Computed values

In the lab, BiNa3 (monolayer (single triple layer), (001) oriented, P63/mmc) shows a band gap of 0.44 eV (monolayer, film, 5 K, scanning tunnelling spectroscopy). We ran GGA-PBE on cubic BiNa₃ and found that its theoretical VBM–CBM gap is 0.0 eV.
In the lab, SiO2 (P42/mnm) shows an optical gap of 8.75 eV (single crystal, 290 K, optical absorption threshold). When β-cristobalite SiO₂ [I4̄2d, #122] is calculated with GW (G0W0 from PBE), the theoretical lowest direct band-gap energy E_dir is 8.848 eV.
When Ga₂W₃Hf₃ [R32, #155] is calculated with PET-OMat-S (machine-learned potential), the bulk modulus B0 is 151 GPa.
We ran GGA-PBEsol on glaserite-type K3NaSe2O8 [P-3m1] (+3% uniaxial strain along [1-100]) and found that its mean electronic dielectric constant ε∞ is 2.537, its zero-frequency electronic refractive index (directional average) is 1.593 and its lowest optical-branch frequency at the BZ center (negative for an imaginary mode) is -25.92 1/cm.